Simulation summary

formula; space group; case; theory; computed E_g^dir [eV]; measured
tetragonal SrAl2S4; I422; -; RS-DDH; 5.648; -
monoclinic CdInGaSe2Te2; C2; +2.4% uniaxial strain along [001], other dimensions held; GGA-PBEsol; 0.881; -
Nowotny–Juza LiZnP; -; -2% biaxial strain in the (111) plane; PBEsol+D3; 1.877; -
orthorhombic AlPO4; Cmmm; -; PBEsol+D3; 3.067; -
InAl3Sb2As2; Cm; -; r²SCAN+D4; 0.437; -
orthorhombic HfSnO4; Cmmm; -0.75% biaxial strain in the (100) plane; HSE; 4.197; -
orthorhombic ordered Cd0.5Zn0.5Te; Pmm2; -; HSE; 1.732; -
hexagonal AuRhO2; P63/mmc; -; DFT-LDA; 0.977; -
hexagonal NaYO2; P63/mmc; +2% uniaxial strain along [11-20]; r²SCAN+SOC; 4.641; -
stannite Cu2HgSiTe4; -; -; B3LYP; 1.132; -
TlSbF6; C2/m; -; HSE; 5.633; -
BeCd2O3; Imm2; -0.8% biaxial strain in the (001) plane; r²SCAN; 0.920; -
wurtzite CdS; P63mc; +1.5% uniaxial strain along [1-100]; SCAN0; 2.982; unstrained CdS (P63mc): band gap 2.4 eV (295 K)
KN3; R-3m; +4.5% shear strain between [1-100] and [11-20]; GGA-PBEsol; 4.474; -
rhombohedral MgSnSe2; R-3m; -; GW (G0W0 from r²SCAN); 1.053; -
tetragonal FeSi2; P42/mnm; -; r²SCAN; 1.271; FeSi2 (Cmce): smallest direct gap 0.83 eV
MgPbHg2S4; Cm; -; DFT-LDA; 0.918; -
monoclinic AgCdScSe3; Cm; -; HSE; 2.226; -
CsKS2; Imm2; on the lattice of CsRbS2; GAM; 1.772; -
orthorhombic Al3AsSb2; Imm2; at 4.5 GPa; PBE0; 2.352; -
Ga2S3; Pbcn; -; GW (G0W0 from r²SCAN); 1.885; Ga2S3 (Cc): band gap 3.4 eV
alpha-V2O5; Pmmn; +4.5% uniaxial strain along [010]; DFT-LDA; 2.099; unstrained V2O5 (Pmmn): smallest direct gap 2.3 eV (powder, diffuse reflectance)
tetragonal K2PBr5; I4mm; on the lattice of K2PCl5; DFT-LDA; 2.135; -
monoclinic YInGe2O7; C2; +1% biaxial strain in the (001) plane; HSE; 4.671; -